First-principles data

Q: What does DFT-PBEsol give for cubic TiCoP (F-43m)?
A: The V/N is 13 Å3/atom.

Q: What does r2SCAN+D3(BJ)-ATM give for monoclinic C13H10N4O5 (C2) (under biaxial strain of -3% in the (010) plane)?
A: The V/N is 9 Å3/atom.
In experiments on unstrained C13H10N4O5 (C2), the volume is 9.89 Å³/atom (120 K, diffraction).

Q: What does DFT (LDA) give for tetragonal LaCoPtSi2 (P4/nmm) (ferromagnetic order)?
A: The V/N is 16 Å3/atom.

Q: What does PET-MAD-S 1.6 (machine-learned potential) give for tetragonal KAlSiO4 (I-4)?
A: The V/N is 15 Å3/atom.
Measurements on KAlSiO4 (P63) find a volume of 14.35 Å³/atom (diffraction).

Q: What does rVV10 give for orthorhombic C2Cl4N3P (Cmcm)?
A: The V/N is 19 Å3/atom.

Q: What does DFT-PBEsol give for tetragonal Sc2CoGa (P4/mmm)?
A: The V/N is 16 Å3/atom.

Q: What does rVV10 give for rhombohedral C3H12AlN (R3m) (remark: doubtful: two programs disagree under rVV10)?
A: The V/N is 9 Å3/atom.

Q: What does DFT-r2SCAN give for bcc Li?
A: The V/N is 21 Å3/atom.
Experiment gives it a volume of 21.61 Å³/atom (293 K, diffraction).

Q: What does rVV10 give for rhombohedral SnSc6Te10 (R-3m)?
A: The V/N is 31 Å3/atom.

Q: What does DFT-r2SCAN give for rhombohedral CaCdAl4Ge2 (R-3m)?
A: The V/N is 21 Å3/atom.

Task: estimate the DFT (LDA) result for Ni3Pt5Si4 (I-42m) (I-42m order with 75% unlike pairs).
Answer: V/N 14 Å3/atom

Q: What does SG4 give for BaAg2Pd (Cmcm) (+0.8% biaxial strain in the (100) plane)?
A: The V/N is 24 Å3/atom.

Task: estimate the DFT-r2SCAN result for monoclinic PbGe3Te4 (Pm).
Answer: V/N 31 Å3/atom

Task: estimate the rigid-ion Morse (force field) result for rock-salt ZnO (Fm-3m) (-1% uniaxial strain along [111]).
Answer: V/N 9 Å3/atom
In the lab, unstrained ZnO (P63mc) shows a volume of 11.80 Å³/atom (diffraction).

Task: estimate the DFT-r2SCAN result for orthorhombic Ba2Lu2Se5 (Ima2).
Answer: V/N 33 Å3/atom

Q: What does DFT-r2SCAN give for monoclinic SnSbSe2 (P2_1/m)?
A: The V/N is 29 Å3/atom.

Task: estimate the DFT-PBEsol result for orthorhombic Mg3YLu2Ir2Au (Amm2).
Answer: V/N 20 Å3/atom

Task: estimate the MS-PBEl result for cubic HfPdCuIn (F-43m).
Answer: V/N 17 Å3/atom

Task: estimate the DFT-PBEsol result for rhombohedral MoAlO2 (R-3m) (at 8 gigapascals).
Answer: V/N 11 Å3/atom

Q: What does DFT-PBEsol give for tetragonal UWN4 (P4/mmm)?
A: The V/N is 11 Å3/atom.

Q: What does CHGNet 0.3.0 (machine-learned potential) give for monoclinic Ga2Al8P4Sb5As (C2) (under biaxial strain of -1% in the (001) plane)?
A: The V/N is 25 Å3/atom.

Task: estimate the PET-MAD-S 1.6 (machine-learned potential) result for orthorhombic Mg2In4AlZnSn4 (I222) (under biaxial strain of -1.5% in the (010) plane).
Answer: V/N 24 Å3/atom

Q: What does r2SCAN+D3(BJ) give for triclinic C10H7N3 (P-1) (under biaxial strain of -1.2% in the (010) plane)?
A: The V/N is 10 Å3/atom.
In experiments on unstrained C10H7N3 (P-1), the volume is 10.56 Å³/atom (293 K, diffraction).

Task: estimate the PET-OMAD-S (machine-learned potential) result for hexagonal LaPdP (P6_3/mmc).
Answer: V/N 20 Å3/atom

Q: What does HSE06+D3 give for Zr2TiS4Se2 (P3m1) (+3% uniaxial strain along [11-20])?
A: The V/N is 23 Å3/atom.

Q: What does DFT-HSE06 give for Cs2NaZnF6 (Fm-3m) (+0.5% biaxial strain in the (111) plane)?
A: The V/N is 17 Å3/atom.

Q: What does r2SCAN+D3(BJ) give for trigonal Bi2Se (P-3m1)?
A: The V/N is 32 Å3/atom.

Q: What does DFT-HSE06 give for tetragonal Ba4Zr3Se10 (I4/mmm)?
A: The V/N is 30 Å3/atom.

Task: estimate the SevenNet-l3i5 (machine-learned potential) result for orthorhombic Cu2SnS3 (Immm).
Answer: V/N 17 Å3/atom
Measurements on Cu2SnS3 (Cc) find a volume of 20.06 Å³/atom (293 K, diffraction).

Q: What does rev-vdW-DF2 give for NbSn2Se4Te2 (P3m1)?
A: The V/N is 26 Å3/atom.

Q: What does DFT-PBEsol give for LiFeBr2I2 (C2)?
A: The V/N is 34 Å3/atom.

Task: estimate the DFT-PBEsol result for cubic Fe7Ru (Fm-3m).
Answer: V/N 10 Å3/atom